Experimentally, RbCu2VS4 (Ama2) has a = 7.382, b = 18.187, c = 5.413 Å (293 K, diffraction, on the paper's own axes). r²SCAN+D3 gives RbCu2VS4 (space group Ama2) a cell parameter a of 7.292 Å, a lattice constant b of 18.051 Å and a unit-cell parameter c of 5.359 Å.
As measured, Cr3Ir (Pm-3n) has a = 4.668 Å (A15). LAK gives A15 Cr3Ir a cell parameter a of 4.812 Å.
When SnF4 (I4/mmm) is measured, a = 4.048, c = 7.93 Å (SnF4 type). vdW-DF-cx predicts that SnF4 (space group I4/mmm) has a cell parameter a of 4.118 Å and a unit-cell parameter c of 8.129 Å.
revPBE predicts that Mg48Si34O85(OH)62 (space group Pm) has a cell parameter a of 7.620 Å, a lattice constant b of 9.410 Å, a unit-cell parameter c of 44.265 Å and a lattice angle β of 91.51 °.
Measurements on EuIr2Si2 (I4/mmm) find a = 4.084, c = 10.111 Å (300 K, synchrotron powder diffraction). optB88-vdW gives EuIr2Si2 (space group I4/mmm) a cell parameter a of 4.128 Å and a unit-cell parameter c of 10.173 Å.
Experimentally, BaEr2CuO5 (Pnma) has a = 12.12, b = 5.613, c = 7.093 Å (diffraction, on the paper's own axes). DFT (PBEsol) predicts that green phase Er211 has a cell parameter a of 11.984 Å, a lattice constant b of 5.580 Å and a unit-cell parameter c of 7.034 Å.
r²SCAN+D4 gives CaCuP2O7 (space group P21/c) a cell parameter a of 5.209 Å, a lattice constant b of 8.007 Å, a unit-cell parameter c of 13.195 Å and a lattice angle β of 111.97 °.
In experiments on CsBi3Se5 (Pnma), a = 22.74, b = 4.171, c = 12.472 Å (293 K, diffraction, on the paper's own axes). DFT (PBEsol) predicts that CsBi3Se5 (space group Pnma) has a cell parameter a of 22.580 Å, a lattice constant b of 4.142 Å and a unit-cell parameter c of 12.355 Å.
Experiment gives CsCdAuS2 (Cmme) a = 6.583, b = 14.055, c = 6.037 Å (diffraction, on the paper's own axes). RPBE gives CsCdAuS2 (space group Cmme) a cell parameter a of 7.108 Å, a lattice constant b of 14.663 Å and a unit-cell parameter c of 6.346 Å.
Measurements on OsTe2 (Pa-3) find a = 6.382 Å (pyrite type). AM05 predicts that pyrite-type osmium ditelluride has a cell parameter a of 6.381 Å.
In experiments on InP (F-43m), a = 5.87 Å (300 K). BEEF-vdW gives InP (indium phosphide) a cell parameter a of 5.981 Å.
DFT (PBEsol) predicts that SrHI3O9 (space group P21/c) has a cell parameter a of 6.975 Å, a lattice constant b of 15.981 Å, a unit-cell parameter c of 7.309 Å and a lattice angle β of 93.07 °.
Measurements on Ca2AlNbO6 (P21/c) find a = 5.378, b = 5.416 Å (diffraction, on the paper's own axes). DFT (LDA) predicts that double perovskite Ca2AlNbO6 has a cell parameter a of 5.284 Å, a lattice constant b of 5.371 Å, a unit-cell parameter c of 9.169 Å and a lattice angle β of 125.01 °.
Experiment gives CoNb2O6 (Pbcn) a = 14.134, b = 5.702, c = 5.038 Å (orthorhombic columbite, 2.5 K, Pbcn setting, diffraction, on the paper's own axes). revPBE gives CoNb2O6 (space group Pbcn) a cell parameter a of 14.319 Å, a lattice constant b of 5.837 Å and a unit-cell parameter c of 5.090 Å.
In experiments on In6S7 (P21/m), a = 9.088 Å (on the paper's own axes). DFT (PBE) gives In6S7 (hexaindium heptasulfide) (space group P21/m) a cell parameter a of 9.252 Å, a lattice constant b of 3.945 Å, a unit-cell parameter c of 17.586 Å and a lattice angle β of 102.20 °.
When NaF (Fm-3m) is measured, a = 4.62 Å (298 K, x-ray diffraction). DFT (r2SCAN) predicts that rock-salt sodium fluoride has a cell parameter a of 4.613 Å.